Calculated properties

* zirconium titanium germanide ZrTiGe (space group P-62m): r2SCAN+rVV10 computed energy band gap 0.00 eV
* In$_2$BNAs$_2$ (space group Cm): AM05 computed energy band gap 0.00 eV
* MoSSe (space group P21/m), on the lattice of ZrSSe: rVV10 computed energy band gap 0.00 eV; vs lab value: MoSSe (P3m1): optical gap 1.78 eV (film, 1 layer, 0 K, photoluminescence of the neutral exciton)
* Hf$_2$SnSSe$_5$ (space group P3m1), +0.8% uniaxial deformation along [11-20]: r2SCAN+D3(BJ) computed energy band gap 0.71 eV